Calculated properties

According to PBEsol, Ga3PBi2 (Imm2) has a cell parameter a of 4.241 angstrom, a unit-cell parameter b of 12.77 angstrom, a unit-cell parameter c of 6.039 angstrom, a calculated density of 6.681 g/cm^3, a mean NN distance of 2.489 angstrom and a shortest interatomic distance d_min of 2.357 angstrom.

At the WC level, a neutral In-on-Ag antisite in chalcopyrite AgInS2 (I-42d) (32-atom cell) shows a theoretical E_LUMO − E_HOMO of 0.000 eV.

At the r²SCAN level, Ag2PdSn (P3m1, #156) (remark: doubtful: it includes the strain energy of another functional's geometry) shows an E_form of 0.0 eV atom⁻¹.

In experiments on W (bcc, Im-3m), the mean surface energy is 2.8 J/m². According to MEAM (force field), the (111) surface plane of bcc W (10.9 Å film) has a surface energy σ of 4.0 J m-2.

At the PBE level, nitrogen-site carbon (CN) (site 1 of 6) in In2AlN3 (P3m1, #156) (5.56% C) shows a theoretical largest energy gap near the Fermi level of 0.299 eV and a theoretical E_LUMO − E_HOMO of 0.000 eV.

At the PET-OMat-S (machine-learned potential) level, AuNiSn (I4/mmm, #139) shows an E_form of -0.1 eV atom⁻¹.

When SiC (R3m) is measured, the volume is 10.36 Å³/atom (diffraction). According to r²SCAN, SiC (Pmma, #51) has an atomic volume of 11 A^3/atom.

According to PBEsol, the (110) surface plane of Fe2CoNiB2 (Fmm2, #42) (3.6 Å film) has an electronic DOS in a window of about ±0.2 eV centered on the Fermi energy of 0.846 states/eV per atom, a spin polarization near the Fermi level of -48.39 % and a largest local spin magnetic moment μ_spin of 2.370 μ_B.

At the PBEsol level, Sn substituting for Ti in Hf2TiCN2 (I4mm) (1 in 5) shows an electronic DOS in a window of about ±0.4 eV centered on the Fermi energy of 0.286 states/eV per atom.

According to PBE+D3(BJ), tungsten-site bismuth (BiW) in 2H-WSe2 (P6_3/mmc, #194) (1 in 8) has a cell parameter a of 3.379 angstrom, a unit-cell parameter c of 12.64 angstrom, an avg. dopant–NN distance (6 neighbors) of 2.754 angstrom and a volumetric strain based on volume per atom of 5.109 %.

According to PET-MAD-S 1.6 (machine-learned potential), zinc-site copper (CuZn) (next to 1 Se and 3 Te) in CdZnSeTe (P1, #1) (1 in 6) has a substitutional energy of 1.2 eV.

Experiment gives CdSe (P63mc) a formation enthalpy of -144.8 kJ/mol. At the MACE-MPA-0+D3(BJ) (machine-learned potential) level, zinc-blende CdSe (F-43m, #216) shows an E_form of -0.6 eV atom⁻¹.